Computed values

Task: estimate the DFT-r2SCAN result for C15 HfCr2.
Answer: density ρ 10.69 g cm⁻³, average nearest-neighbor distance 2.638 angstrom, a 7.054 angstrom and mean Hf-site bond distance (CN = 16) 2.957 angstrom
In experiments on HfCr2 (Fd-3m), a = 7.14 Å (C15). In experiments on HfCr2 (C14, P63/mmc), the density is 10.2 g/cm³.

Q: What does DFT-HSE06 give for TiIr (Cmmm) (+1.5% biaxial strain in the (001) plane, other dimensions held)?
A: The lowest optical phonon frequency at Γ (imaginary shown as negative) is 102.6 cm⁻¹.

Task: estimate the HISS+SOC result for MgCu2SiTe3Se (Cm).
Answer: calculated energy band gap 1.87 eV

Task: estimate the DFT (LDA) result for Sr2MgZn (P4/mmm) (+2.25% shear strain between [100] and [001]).
Answer: calculated energy band gap 0.00 eV

Q: What does TASK give for Sb2S2Te (R-3m)?
A: The electron band mass is 0.19 m₀.

Task: estimate the HSE06+D3(BJ) result for TeOF2 (P1).
Answer: calculated direct band gap 5.118 eV

Task: estimate the MACE-MPA-0 (machine-learned potential) result for MgScCu (P-62m).
Answer: VRH shear modulus G 23.25 GPa, E_VRH 62.20 GPa, stiffness matrix element C11 97.63 GPa, stiffness matrix element C12 47.76 GPa, stiffness matrix element C13 58.12 GPa and stiffness matrix element C33 63.93 GPa

Q: What does DFT-HSE06 give for Sr2Zn3Al (P-6m2)?
A: The atomic volume is 26.6 Å^3/atom.

Q: What does DFT-r2SCAN give for Cs2Na2Mg4SbAs3 (I4mm) (-3.6% biaxial strain in the (001) plane, other dimensions held) (remark: without LO-TO splitting)?
A: The highest phonon wavenumber at q = 0 (without LO–TO splitting) is 365 cm⁻¹.

Task: estimate the WC result for NbGaF6 (P312) (+1.6% biaxial strain in the (0001) plane).
Answer: calculated energy band gap 3.24 eV

Q: What does DFT-r2SCAN give for BeCuP (F-43m) (remark: without LO-TO splitting)?
A: The highest phonon wavenumber at q = 0 (without LO–TO splitting) is 381 cm⁻¹.

Task: estimate the DFT-r2SCAN result for PtAgCu2 (P2/m).
Answer: density ρ 12.71 g cm⁻³, average nearest-neighbor distance 2.649 angstrom, a 4.509 angstrom, b-axis lattice constant 2.784 angstrom, lattice parameter c 4.774 angstrom and interaxial angle β in the conventional cell 110.4 degrees

Task: estimate the PET-OMat-S (machine-learned potential) result for Sc2S2Te (P-3m1).
Answer: VRH shear modulus G 21.34 GPa, E_VRH 57.82 GPa, stiffness matrix element C11 91.91 GPa, stiffness matrix element C12 57.19 GPa, stiffness matrix element C13 50.71 GPa and stiffness matrix element C33 94.99 GPa

Q: What does DFT-PBEsol give for plumbous chloride (P2_1/m) (+1.5% biaxial strain in the (100) plane)?
A: The atomic volume is 29.2 Å^3/atom.
Experimentally, unstrained PbCl2 (Pnma) has a volume of 25.91 Å³/atom (diffraction).

Q: What does PET-OMat-S (machine-learned potential) give for YCo4Ga (F-43m) (-2% uniaxial strain along [001])?
A: The lowest optical phonon frequency at Γ (imaginary shown as negative) is 105.4 cm⁻¹.

Q: What does SCAN give for Al3GaP2AsSb (Pmm2)?
A: The E_form is -0.46 eV/atom.

Q: What does DFT-r2SCAN give for InB4Sb5 (Imm2)?
A: The near-Fermi-level density of states (DOS, window half-width ≈ 0.2 eV) is 0.073 states/eV per atom.

Task: estimate the EV93 result for GaAl2P3 (P3m1) (at 1.5 GPa).
Answer: calculated energy band gap 2.03 eV

Q: What does DFT (LDA) give for aluminium antimonide (F-43m) (-3% uniaxial strain along [111], other dimensions held)?
A: The strain energy is 8.970 meV/atom and the uniaxial stress (+ tensile, − compressive) is -3.390 GPa.

Task: estimate the HSE12 result for Ba2Au3Ga (Pmm2).
Answer: atomic volume 28.6 Å^3/atom

Task: estimate the rev-vdW-DF2 result for LaRu2Zn3 (P6/mmm).
Answer: calculated energy band gap 0.00 eV

Task: estimate the PBEsol+SOC result for CuGePS (R3m).
Answer: near-Fermi-level density of states (DOS, window half-width ≈ 0.2 eV) 0.077 states/eV per atom

Task: estimate the DFT-HSE06 result for Mg2CdZn2Se5 (R3m).
Answer: electron band mass 0.15 m₀

Task: estimate the DFT (LDA) result for K3LuTa2O8 (P-3m1) (remark: doubtful).
Answer: hole effective mass (harmonic mean over directions) 3.699 m₀